Q: What does r2SCAN give for hexagonal CoAs (space group P6_3/mmc)?
A: The volume is 13.4 Å³/atom.
Experiment gives CoAs (Cmcm) a volume of 13.43 Å³/atom (diffraction).